Computed values

WSTe (Cm), [100] axis strained uniaxially by -2.4% / DFT (LDA) / orientationally averaged effective hole mass (harmonic average): 0.902 m0
In6Se7 (P21/m), +1.6% uniaxial strain along [010] / DFT-r2SCAN / volume per atom: 26.6 Å³/atom [experiment: unstrained In6Se7 (P21): volume 25.55 Å³/atom (diffraction)]
SnSiO4 (P21), +3% biaxial strain in the (001) plane, other dimensions held / DFT-PBEsol (remark: doubtful) / orientationally averaged effective hole mass (harmonic average): 4.956 m0
TaWMo₂P₄ (Pmm2) / RPBE / E_f: -0.62 eV/atom
HfMoS₄ (P6̄m2) / DFT (LDA) (remark: doubtful) / electronic DOS in a window of about ±0.2 eV centered on the Fermi energy: 0.148 states/eV per atom
Ti₄MoAl₃ (Cm), -2% biaxial strain parallel to (100) / DFT-r2SCAN (remark: doubtful: the average over energy may be far from the value at the Fermi level itself, and can even change the other way) / electronic DOS in a window of about ±0.2 eV centered on the Fermi energy: 0.750 states/eV per atom
ZrVC₂ (P4/mmm) / DFT-PBEsol / volume per atom: 10.8 Å³/atom
GeSi₃ (Pmc2₁), under +6.75% shear between [001] and [100] / PET-MAD-S 1.6 (machine-learned potential) / lowest optical phonon frequency at Γ (imaginary shown as negative): 84.98 1/cm